Computed values

When InPt3 (P63/mmc, no. 194) is calculated with PET-MAD-S 1.6 (machine-learned potential), the cell volume per atom is 16.3 Å^3/atom. When InPt3 (Pm-3m) is measured, the volume is 15.86 Å³/atom (diffraction). When In2GaAlSb2P2 (P1) is calculated with r2SCAN, the hole effective mass m_h* harmonically averaged over directions is 0.152 m_e, the maximum zone-centre vibrational frequency of the computational cell is 410.7 cm-1 and the formation energy referenced to the I-4 phases of In2GaAlP4 and In2GaAlSb4 is 31.07 meV/atom. We ran HSE06 on Hf2ZrRuN4 (P4mm) and found that its cell volume per atom is 11.3 Å^3/atom. When Cu2CaSiS4 (I-42m) is calculated with PBEsol, the enthalpy of formation is -0.89 eV/atom. We ran EAM (force field) on L12 Al3Zr (Pm-3m, no. 221) (under an applied pressure of 3 GPa) and found that its lowest Γ-point phonon frequency excluding acoustic modes (imaginary reported as negative) is 111.3 cm-1. When Co3IrZr2 (R-3m, no. 166) is calculated with WC, the electronic density of states near the Fermi level (within about 0.2 eV) is 1.194 states/eV per atom. When Ga2CdZr (P4/mmm, no. 123) is calculated with r2SCAN+SOC, the cell volume per atom is 18.2 Å^3/atom. We ran PET-MAD-S 1.6+D3(BJ) (machine-learned potential) on MoBr6 (P-31m, no. 162) (under an applied pressure of 4.5 GPa) and found that its cell volume per atom is 24.5 Å^3/atom. When Pd2Ca (Imma, no. 74) is calculated with HSE06, the lowest Γ-point phonon frequency excluding acoustic modes (imaginary reported as negative) is 45.29 cm-1. We ran HSE06 on NiRu2W (P4/mmm, no. 123) (remark: without LO-TO splitting) and found that its highest Γ-point phonon frequency is 256 cm-1. We ran sX-LDA on BaSe3 (P-421m) (+2.4% uniaxial strain along [100]) and found that its computed band gap is 1.41 eV. Experiment gives unstrained BaSe3 (P-421m) a band gap of 1.6 eV (powder, optical absorption edge). We ran PBEsol on Au3SbSe4 (I-42m, no. 121) (remark: without LO-TO splitting) and found that its highest Γ-point phonon frequency is 178 cm-1. We ran HSE06 on CuGePAs (R3m) (remark: doubtful: it includes the strain energy of another functional's geometry) and found that its enthalpy of formation is 0.01 eV/atom. We ran r2SCAN on NiCaBa (P21/m, no. 11) and found that its lowest Γ-point phonon frequency excluding acoustic modes (imaginary reported as negative) is 45.54 cm-1. When Ca2OS (R-3m) is calculated with LDA (remark: without LO-TO splitting), the highest Γ-point phonon frequency is 363 cm-1. When Rh5W3 (Amm2, no. 38) is calculated with PET-MAD-S 1.6 (machine-learned potential), the incompressibility is 257 GPa. When ilmenite-type ZnSiO3 (R-3, no. 148) (under an applied pressure of 10 GPa) is calculated with r2SCAN, the cell volume per atom is 8.6 Å^3/atom. Experiment gives ZnSiO3 (C2/c) at ambient pressure a volume of 11.05 Å³/atom (diffraction). We ran PBEsol on Sn2VS2Se4 (P3m1, no. 156) and found that its total magnetic moment per atom is 0.12 μB per atom. We ran rVV10 on TiNb2MoN4 (Pmm2) and found that its cell volume per atom is 10.6 Å^3/atom. When Ag2LaLi (R-3m, no. 166) is calculated with mBEEF, the electronic density of states near the Fermi level (within about 0.2 eV) is 0.684 states/eV per atom and the average band velocity magnitude at E_F is 4.427 10⁵ m/s. We ran LDA on Sn2Mg2P3As (C2, no. 5) (biaxial ε_∥ = +2.25%, (001) plane) and found that its cell volume per atom is 25.8 Å^3/atom. We ran r2SCAN on Ba4SbI5 (C2/m, no. 12) and found that its hole effective mass m_h* harmonically averaged over directions is 0.798 m_e. We ran SevenNet-0 (machine-learned potential) on Zn2Y (Imma, no. 74) and found that its enthalpy of formation is -0.42 eV/atom. As measured, Zn2Y (Imma) has a formation enthalpy of -143.8 kJ/mol (powder, 298 K, zinc vapour pressure by dew point). We ran r2SCAN+SOC on In4As3Sb (R3m, no. 160) ((0001) biaxial strain, ε_∥ = -1.5%, ε_⊥ = 0) and found that its computed band gap is 0.00 eV.